In experiments on WSi2 (I4/mmm), the volume is 13.48 Å³/atom (diffraction).
Q: What does r2SCAN meta-GGA give for WSi2 (tungsten disilicide) (Fddd, no. 70)?
A: The mean atomic volume is 13.4 Å³ per atom.

Q: What does r2SCAN meta-GGA give for MnFe6Co4Al (P4/nmm)?
A: The total magnetic moment per atom is 2.05 μB per atom.

Experimentally, BaMgSi (P4/nmm) has a volume of 27.88 Å³/atom (diffraction).
Q: What does DFT (PBEsol) give for BaMgSi (P4/nmm, no. 129)?
A: The mean atomic volume is 27.2 Å³ per atom.

Task: estimate the optB86b-vdW result for Ba3As2S6 (R3c).
Answer: heat of formation -1.39 eV per atom